First-principles data

Calculations on Li2AlSi3 (space group P-4m2) with r2SCAN meta-GGA yield a cell volume per atom of 16.7 A^3/atom.

With r2SCAN+rVV10, we obtain for Hf2GaSbPo2 (space group P-4m2, tetragonal) a cell volume per atom of 23.8 A^3/atom.

With r2SCAN meta-GGA, we obtain for hexagonal cobalt monoxide a cell volume per atom of 11.5 A^3/atom. Measurements on CoO (Fm-3m) find a volume of 9.71 Å³/atom (diffraction).

Calculations on lead niobate (space group C2/c, monoclinic) with r2SCAN meta-GGA yield a cell volume per atom of 13.2 A^3/atom. As measured, PbNb2O6 (R3m) has a volume of 13.62 Å³/atom (diffraction).